- BeCN2 (space group I-42d): DFT-PBEsol average electronic part of the relative permittivity 3.761, static refractive index n(0) averaged over directions 1.939, linear birefringence (e-ray index minus o-ray index) 0.527
- NaMoAl2F6 (space group Fm-3m), on the lattice of NaMoTl2F6: HISS magnetic moment per atom 0.30 μ_B/atom
- CoNi2Si3Zr3 (space group P-62m): DFT-r2SCAN volume per atom 14.7 Å3/atom
- Cl2Cs2I2Mg (space group I4/mmm), -1.5% uniaxial strain parallel to [100]: DFT-r2SCAN lowest q = 0 optical phonon frequency ν_opt (minus sign if imaginary) 14.70 1/cm, average electronic part of the relative permittivity 2.995, static refractive index n(0) averaged over directions 1.731
- Cu6S4Se4SnW (space group Imm2), +2.4% equibiaxial strain in (010), other strain components zero: DD-RSH-CAM calculated bandgap energy 1.79 eV
- Pd3In (space group Pm-3m), +0.8% uniaxial strain along [110]: mBEEF volume per atom 15.8 Å3/atom
- Sr3Mg2Cu2As4 (space group P-3m1): DFT-PBEsol m_e* 0.62 m_e
- ZnHg4Se2Te3 (space group I-4m2): DFT-PBEsol formation enthalpy -0.21 eV/atom
- AlAs2Ga5P4 (space group P3m1), +1% uniaxial strain parallel to [11-20]: WC volume per atom 21.7 Å3/atom
- Ca2CuZn3 (space group R-3m): SG4 volume per atom 18.7 Å3/atom
- Pt5W (space group P4/mmm): DFT-PBEsol density of states within about 0.4 eV of the Fermi energy 1.108 states/eV per atom, maximum phonon frequency at Γ (simulation cell) 193.3 1/cm
- D019 Ir3W: PET-OMat-S (machine-learned potential) volume per atom 14.7 Å3/atom; vs measured: volume = 14.35 Å³/atom (diffraction)
- CuPN2 (space group I-42d), -1.2% uniaxial strain along [001]: DFT-r2SCAN static dielectric constant κ 10.3
- SSe2SnTeZn3 (space group Cm): TPSSh calculated bandgap energy 1.46 eV
- InNdOSe2 (space group P4/nmm): PET-OMat-S (machine-learned potential) volume per atom 22.8 Å3/atom
- N2O2S3 (space group C2/c): rVV10 (remark: without LO-TO splitting) highest phonon wavenumber at q = 0 (without LO–TO splitting) 1125 1/cm
- CaO6PdSb2 (space group R3), cell parameters taken from CaPdBi2O6: DFT-PBEsol (remark: doubtful) average electronic part of the relative permittivity 7.556, static refractive index n(0) averaged over directions 2.749
- Sn2Ge2PAs3 (space group C2): DFT-HSE06 density of states within about 0.2 eV of the Fermi energy 0.101 states/eV per atom
- NbSi2 (space group Cmcm), -1.2% biaxial strain in the (001) plane: MACE-MPA-0 (machine-learned potential) volume per atom 14.7 Å3/atom; vs measured: unstrained NbSi2 (P6222): volume = 14.60 Å³/atom (diffraction)
- La2MgO6Si (space group I4/m), -1.2% biaxial strain parallel to (001): DFT-PBEsol E_strain 3.615 meV/atom, avg. in-plane stress (+ = tension) -4.506 GPa
- A15 Fe (space group Pm-3n): DFT-PBEsol density of states within about 0.2 eV of the Fermi energy 1.212 states/eV per atom, spin polarization around the Fermi energy 55.96 %, largest local magnetic moment (spin contribution) 2.131 μ_B; vs measured: Fe (fcc, Fm-3m): ordered moment = 0.7 μB (for Fe, metastable fcc phase)
- HfSnS4 (space group I-4): mBEEF m_e* 0.64 m_e
- LiNbO3-type ZnTiO3 (space group R3c), -1.5% biaxial strain in the (0001) plane: DFT-r2SCAN static dielectric constant κ 30.1; vs measured: unstrained ZnTiO3 (R-3): static permittivity = 19 (microwave dielectric resonator)
- HfK2Li2Te4 (space group C222): PET-OMat-S+D3(BJ) (machine-learned potential) lowest q = 0 optical phonon frequency ν_opt (minus sign if imaginary) 32.71 1/cm
- Al2Cu2Hf2NiRh (space group P-4m2): DFT-PBEsol bulk resistivity at room temperature 52.3 μΩ cm
- ZrGeO4 (space group I41/a), +1.5% biaxial strain in the (001) plane: DFT-PBEsol static dielectric constant κ 19.4
- Lu3Zr (space group Pm-3m), cell parameters taken from Sc3Zr: DFT-HSE06 density of states within about 0.2 eV of the Fermi energy 1.003 states/eV per atom, ⟨v_F⟩ 2.998 10⁵ m/s
- As3Ga3InN (space group Pm), +1% biaxial strain parallel to (010): SevenNet-0 (machine-learned potential) volume per atom 22.0 Å3/atom
- CaIn2Zn3 (space group P4/mmm): DFT-r2SCAN maximum phonon frequency at Γ (simulation cell) 184.5 1/cm
- KAlO2 (space group Pna21): HSE06+BSE real part of the complex refractive index at 589 nm with excitonic effects 1.679; vs measured: KAlO2 (cubic, Fd-3m): refractive index = 1.603 (single crystal, at 589 nm)
- TiAgCu (space group I4mm): DFT-HSE06 formation enthalpy 0.03 eV/atom
- Ta2Nb2As5P3 (space group P1): DFT-PBEsol formation enthalpy -0.63 eV/atom